DFT results

According to SevenNet-0 (machine-learned potential), SnAl5 in C2/m (remark: doubtful: it relaxed to a cell whose proportions differ from the given one's by over 8%) has a volume of 18.6 Å^3/atom. At the SevenNet-0 (machine-learned potential) level, CoSe in P63/mmc shows a volume of 14.5 Å^3/atom. When it is measured, the volume is 15.12 Å³/atom (diffraction). According to PET-OMat-S (machine-learned potential), Pb$_{2}$SbBr in No. 156 (+0.75% (0001) biaxial strain) has a volume of 40.0 Å^3/atom. At the GGA-PBEsol level, Pt4B3 in C2/c shows a volume of 11.6 Å^3/atom. At the AM05 level, Rh$_{2}$CdSn in No. 225 shows a volume of 16.0 Å^3/atom. According to GFN1-xTB (tight binding), AlB5P6 in Amm2 has a volume of 17.6 Å^3/atom. At the GGA-PBEsol level, magnesium phosphide in No. 224 shows a volume of 21.4 Å^3/atom. Experimentally, it has a volume of 20.75 Å³/atom (diffraction). According to PET-MAD-S 1.6 (machine-learned potential), indium monosulfide in No. 140 has a volume of 25.5 Å^3/atom. When InS (Pnnm) is measured, the volume is 23.29 Å³/atom (diffraction).